As measured, K2AlF5 (K2AlF5-3, orthorhombic Pbcn) has a density of 2.97 g/cm³ (single crystal, 293 K, X-ray density, single-crystal X-ray diffraction). K$_{2}$AlF$_{5}$ [P4/mmm] was studied in r2SCAN+rVV10, where its volumetric mass density equals 2.65 g/cm³, its decomposition energy ΔE$_{d}$ (compound minus competing phases) equals 22 meV per atom and its cohesive energy E$_{c}$ equals 4.81 eV atom⁻¹. Cs2Pd3Se4 [R-3m] was studied in r2SCAN meta-GGA, where its volumetric mass density equals 5.35 g/cm³ and its cohesive energy E$_{c}$ equals 3.51 eV atom⁻¹. Measurements on SrZnO2 (Pnma) find a band gap of 3.95 eV (nanostructure, optical absorption edge). Within r2SCANh, SrZnO$_{2}$ [Pnma] is found to have a calculated lowest direct bandgap of 3.67 eV, a volumetric mass density of 5.62 g/cm³ and a decomposition energy ΔE$_{d}$ (compound minus competing phases) of -13 meV per atom. Li$_{4}$Mg$_{2}$P$_{2}$Te [P3m1] was studied in a learned potential, where its ΔE from this crystal to the lowest-energy alternative found by structure search (both optimized with a machine-learned interatomic potential) equals -12 meV per atom. When (As2O5)3(H2O)5 (phase not stated) is measured, the formation enthalpy is -1007.5 kcal/mol (298 K). Within r2SCAN meta-GGA, H5As3O10 [P1] is found to have an E$_{form}$ of -1.13 eV atom⁻¹. Within r2SCAN meta-GGA, PdGa$_{2}$S$_{4}$ [I4/m] is found to have a total magnetic moment per atom of 0.00 μ_B/atom. In the lab, CaAl2Si2 (P-3m1) shows a volume of 21.11 Å³/atom (diffraction). CaAl2Si2 [P-3m1] was studied in DFT (PBE), where its mean atomic volume equals 21.2 A^3/atom. Within r2SCAN+U fit to orders, K$_{2}$Y$_{2}$FeO$_{5}$ [P1] (transition: Néel) is found to have a θ$_{CW}$ (fit to energies of magnetic configurations) of -280 K.